Computed values

PBE+D4 run on alpha-quartz SiO2, +1.5% biaxial strain in the (0001) plane, other dimensions held (remark: doubtful) finished: hole conductivity effective mass (directional harmonic mean) = 3.785 m_0
r²SCAN run on W3TaSe6Te2 [P-6m2] (remark: doubtful: it includes the strain energy of another functional's geometry) finished: formation enthalpy = -0.5 eV atom⁻¹
LDA run on B2 CoAl [Pm-3m], +1% biaxial strain in the (001) plane, other dimensions held finished: lowest optical-branch frequency at the BZ center (negative for an imaginary mode) = 333.2 cm⁻¹
optB88-vdW run on ordered W0.5Mo0.5S2 [Pm, No. 6] finished: calculated energy band gap = 0.0 eV [experiment: W0.5Mo0.5S2 (alloy, P63/mmc): band gap 1.4 eV (photoluminescence at ambient conditions)]
PBEsol run on hexagonal LiO [P63/mmc], -0.5% uniaxial strain along [11-20] finished: mean atomic volume = 8 Å3/atom [experiment: unstrained LiO (P63/mmc): volume 8.47 Å³/atom (diffraction)]
PET-MAD-S 1.6 (machine-learned potential) run on Sn2Ge3SiN8 [Pm], +1% biaxial strain in the (001) plane finished: total energy per atom referenced to zero strain = 2.238 meV/atom, ⟨σ_∥⟩ (tension positive) = 2.721 GPa
GFN1-xTB (tight binding) run on ordered Ge0.2Si0.8 [R3m, No. 160], +1.5% biaxial strain in the (0001) plane, other dimensions held finished: calculated lowest direct bandgap = 0.983 eV
PBE run on Sr2TiIrS6 [I4/m] finished: mean atomic volume = 21 Å3/atom
PBEsol run on HfV4Si3 [I4/mcm, No. 140] finished: mean density of states in a window of roughly ±0.4 eV centred on E_F = 0.827 states/eV per atom
PET-MAD-S 1.6 (machine-learned potential) run on Al3PAsSb [P3m1, No. 156] finished: Hill-averaged shear modulus G_H = 35.86 GPa, Hill Young's modulus E_H = 90.70 GPa, elastic stiffness coefficient c11 = 114.5 GPa, elastic stiffness coefficient c12 = 39.72 GPa, elastic stiffness coefficient c13 = 33.71 GPa, elastic stiffness coefficient c33 = 135.1 GPa
PET-MAD-S 1.6 (machine-learned potential) run on tetragonal Ru2Sn3 finished: formation enthalpy = -0.2 eV atom⁻¹
PET-OMat-S+D3(BJ) (machine-learned potential) run on ordered Sn0.5Si2.5N4 [Pm, No. 6] finished: lowest optical-branch frequency at the BZ center (negative for an imaginary mode) = 101.4 cm⁻¹
GLLB-SC run on Li5PS4Cl2 [Amm2, No. 38] finished: electron effective mass m* = 1.21 m_0
PBE+D3 run on GaAlAsSb [P3m1, No. 156], +3.6% uniaxial strain along [1-100] finished: mean atomic volume = 27 Å3/atom
LDA run on Sc2AlP3 [P-6m2], at 2.5 GPa finished: mean density of states in a window of roughly ±0.2 eV centred on E_F = 0.191 states/eV per atom
PBE run on CoTe [P63/mmc] (remark: without LO-TO splitting) finished: ω_max(Γ) = 221 cm⁻¹
PBEsol run on InGa2P3 [P3m1, No. 156] finished: length of lattice vector a = 3.948 Å, c = 9.715 Å, ρ_calc = 4.395 g/cc, average distance from each atom to its closest neighbor = 2.382 Å, distance from indium to the closest atom in its first coordination shell = 2.480 Å, largest In–ligand distance in the first coordination shell = 2.539 Å
PET-OMat-S (machine-learned potential) run on AgScSe2 [P4/mmm, No. 123] finished: formation enthalpy = -1.0 eV atom⁻¹
HSE06 run on β-InSe [P63/mmc], at 2 GPa finished: calculated lowest direct bandgap = 1.183 eV [experiment: InSe (P63/mmc): band gap 1.34 eV (as the energy of the lowest free exciton, at 17 K, by optical absorption, on a single crystal)]
PBE run on PrLaNi5Ga [Cmcm, No. 63] finished: mean atomic volume = 17 Å3/atom
LDA run on CoCdSb2S2 [Pm, No. 6] finished: Debye temperature from elastic constants = 285.1 K
PBEsol run on Ga3P2Sb [Imm2, No. 44] (remark: doubtful: it includes the strain energy of another functional's geometry) finished: formation enthalpy = -0.3 eV atom⁻¹
r²SCAN run on Ba4Hf3ZrS12 [P-1, No. 2], -3% uniaxial strain along [001] finished: mean atomic volume = 24 Å3/atom
vdW-DF-C09 run on TiO2-II [Pbcn, No. 60], -0.5% uniaxial strain along [001] finished: total energy per atom referenced to zero strain = 0.231 meV/atom, uniaxial stress (tension positive) = -1.276 GPa
r²SCAN run on ordered WS0.5Se1.5 [P3m1, No. 156] (remark: doubtful: it includes the strain energy of another functional's geometry) finished: formation enthalpy = -0.7 eV atom⁻¹
rev-vdW-DF2 run on ordered W0.5Mo0.5Se2 [P-6m2, No. 187], at 4.5 GPa finished: mean atomic volume = 19 Å3/atom
PBE run on Cd2ZnSe3 [I-4m2, No. 119], -1% biaxial strain in the (001) plane finished: electron effective mass m* = 0.06 m_0
r2SCAN+rVV10 run on Cu2InGaO4 [P-3m1], +2.4% biaxial strain in the (10-10) plane (remark: without LO-TO splitting) finished: ω_max(Γ) = 696 cm⁻¹
rVV10 run on Zn2SSe [P-4m2], +2.25% biaxial strain in the (001) plane finished: total energy per atom referenced to zero strain = 5.021 meV/atom, ⟨σ_∥⟩ (tension positive) = 1.617 GPa
r²SCAN run on Sn3N4 [P31c] finished: electron effective mass m* = 0.13 m_0
Stillinger-Weber (force field) run on ordered HgS0.5Te0.5 [P3m1, No. 156], +2% uniaxial strain along [0001] finished: mean atomic volume = 29 Å3/atom
r²SCAN run on HfWN2 [P-6m2], +2% biaxial strain in the (10-10) plane, other dimensions held finished: mean density of states in a window of roughly ±0.2 eV centred on E_F = 0.084 states/eV per atom, total energy per atom referenced to zero strain = 19.85 meV/atom, ⟨σ_∥⟩ (tension positive) = 13.86 GPa